First-principles data

Q: What does DFT-r2SCAN give for ε-Bi2O3 (ε_biax = +3% in the (100) plane)?
A: The lattice constant a is 4.941 Å, the cell parameter along the b axis is 13.07 Å, the unit-cell parameter c is 5.771 Å, the volumetric mass density is 8.305 g/cm³, the mean nearest-neighbor separation is 2.114 Å and the d_min(Bi–first shell) is 2.097 Å.
As measured, Bi2O3 (Pccn) has a = 4.955, b = 12.73, c = 5.585 Å (293 K, diffraction, on the paper's own axes). As measured, unstrained Bi2O3 (α (bismite), P21/c) has a density of 9.371 g/cm³ (X-ray).

Q: What does PBEsol+U give for AlAsO4 (F-43m)?
A: The electron band mass is 0.51 m₀.

Task: estimate the HISS result for AgCuGa2S2Te2 (C2).
Answer: calculated energy band gap 1.88 eV

Task: estimate the DFT-r2SCAN result for Ag2ScBO4 (I-4) (+2.4% shear, axes [100] and [001]).
Answer: εs 10.5

Q: What does optB88-vdW give for PtTe (P63/mmc)?
A: The electronic density of states near the Fermi level (within about 0.2 eV) is 0.608 states/eV per atom and the mean Fermi velocity ⟨vF⟩ is 5.985 10⁵ m/s.

Q: What does HISS give for RbCdIrBr6 (P312)?
A: The elastic stiffness c44 is 5.46 GPa, the highest Gamma-point phonon wavenumber of the calculated cell is 230.3 cm-1, the Poisson's ratio νH in the Hill approximation is 0.310, the longitudinal sound speed in the polycrystalline material is 2.323 km s⁻¹, the S-wave velocity of the polycrystalline material is 1.218 km s⁻¹ and the elastic-constant Debye temperature TD is 124.2 K.

Q: What does r²SCAN+rVV10 give for SnTe2 (P-3m1) (remark: without LO-TO splitting)?
A: The maximum zone-center phonon frequency (no LO-TO splitting) is 161 cm-1.

Task: estimate the DFT-PBEsol result for W2N (P6_3/mmc).
Answer: ρ(300 K) 21.8 μΩ·cm
As measured, W2N (β, Fm-3m) has a resistivity of 71 μΩ cm (298 K).

Q: What does DFT-PBEsol give for Y2BiO2 (I4/mmm) (remark: doubtful)?
A: The unit-cell parameter c is 13.35 Å.
In experiments on it, a = 3.873, c = 13.264 Å (ThCr2Si2 type, polycrystal, nominal O content x = 1.6, excess interstitial O, powder XRD Rietveld).

Q: What does SG4 give for La3LuS4TeSe (P1)?
A: The energy relative to the composition-weighted average of Lu4S4TeSe and La4S4TeSe in their C2/m forms is 19.51 meV/atom.

Task: estimate the DFT-PBEsol result for LaIrGeN (P4/nmm) (remark: without LO-TO splitting).
Answer: maximum zone-center phonon frequency (no LO-TO splitting) 665 cm-1

Q: What does AM05 give for Ca2SrBr6 (P-62m)?
A: The mean atomic volume is 28.1 Å3/atom.

Q: What does r²SCANh give for Cd2OS (P3m1) (at p = 2 GPa)?
A: The calculated minimum direct band gap is 0.483 eV.

Task: estimate the PBEsol+DMFT result for PtCoZnGa (F-43m) (remark: not the ground state).
Answer: maximum long-time d-shell magnetic moment in the paramagnetic phase 0.551 μB, maximum equal-time d-shell moment 1.444 μB and quasiparticle mass renormalization 1.996

Q: What does GW (G0W0@HSE06) give for BaSiP2O8 (C2/m) (at p = 6 GPa)?
A: The calculated energy band gap is 8.91 eV.

Q: What does DFT-r2SCAN give for Ag2HgSiO4 (I-42m)?
A: The calculated energy band gap is 0.00 eV.

Task: estimate the SG4 result for ordered Sc0.875Ga0.125N (P4/mmm).
Answer: mean atomic volume 11.0 Å3/atom

Q: What does DFT-HSE06 give for LaYAgZn (F-43m)?
A: The electronic density of states near the Fermi level (within about 0.2 eV) is 0.681 states/eV per atom, the mean Fermi velocity ⟨vF⟩ is 4.472 10⁵ m/s, the Hill shear modulus is 27.00 GPa, the Hill-averaged Young's modulus is 69.76 GPa, the elastic stiffness c11 is 85.36 GPa and the elastic stiffness c12 is 41.20 GPa.

Task: estimate the DFT-r2SCAN result for CsKPF6 (P3m1) (remark: doubtful: it relaxed to a cell whose proportions differ from the given one's by over 8%).
Answer: wavenumber of the lowest-lying optical phonon at the Brillouin zone centre (negative if imaginary) -82.51 cm-1

Task: estimate the DFT (LDA) result for MgGa2SeSTe2 (P1).
Answer: E_form -0.65 eV atom⁻¹

Task: estimate the DFT-r2SCAN result for HfTa2Cu (P4/mmm).
Answer: electronic density of states near the Fermi level (within about 0.4 eV) 0.906 states/eV per atom and highest Gamma-point phonon wavenumber of the calculated cell 191.3 cm-1

Q: What does DFT-PBEsol give for Pt4SiGe3 (Pmm2)?
A: The mean atomic volume is 19.6 Å3/atom.

Task: estimate the SOGGA11 result for LaLuS2 (P4/mmm).
Answer: electronic density of states near the Fermi level (within about 0.2 eV) 0.492 states/eV per atom and mean Fermi velocity ⟨vF⟩ 7.400 10⁵ m/s

Q: What does DFT-r2SCAN give for Pd5Zn (Cmmm) (remark: without LO-TO splitting)?
A: The maximum zone-center phonon frequency (no LO-TO splitting) is 216 cm-1.

Task: estimate the DFT-r2SCAN result for NaHCl2 (Pnnm).
Answer: mean clamped-ion dielectric constant 2.434 and long-wavelength index of refraction (isotropic average) 1.560

Q: What does DFT-PBEsol give for HfPtGa (P6_3/mmc) (remark: without LO-TO splitting)?
A: The maximum zone-center phonon frequency (no LO-TO splitting) is 226 cm-1.

Q: What does DFT-PBEsol give for YLuCo2C2 (Fmmm)?
A: The electronic density of states near the Fermi level (within about 0.4 eV) is 0.655 states/eV per atom, the spin polarisation near the Fermi level is -23.05 %, the Hill shear modulus is 66.57 GPa, the Hill-averaged Young's modulus is 174.7 GPa, the highest Gamma-point phonon wavenumber of the calculated cell is 878.4 cm-1 and the largest on-site spin moment is 0.372 μB.

Q: What does DFT-PBEsol give for Sr4As2N (I4/mmm)?
A: The Hill shear modulus is 24.50 GPa, the Hill-averaged Young's modulus is 62.50 GPa, the elastic stiffness c11 is 75.60 GPa, the elastic stiffness c12 is 30.24 GPa, the elastic stiffness c13 is 29.17 GPa and the elastic stiffness c33 is 90.08 GPa.

Task: estimate the DFT-r2SCAN result for BaMg2CdGa (I4mm).
Answer: mean atomic volume 27.6 Å3/atom

Q: What does DFT (LDA) give for Ba3Ti2S6 (I4/mmm)?
A: The electronic density of states near the Fermi level (within about 0.4 eV) is 0.630 states/eV per atom and the largest on-site spin moment is 0.000 μB.

Task: estimate the DFT-HSE06 result for scheelite-type ScVO4 (I41/a) (+2% biaxial strain in the (110) plane).
Answer: calculated energy band gap 3.78 eV
In experiments on unstrained ScVO4 (I41/amd), the optical gap is 3.49 eV (77 K, lowest band of the luminescence excitation spectrum).

Task: estimate the evGW@r²SCAN result for LaSeCl (F-43m).
Answer: calculated energy band gap 5.12 eV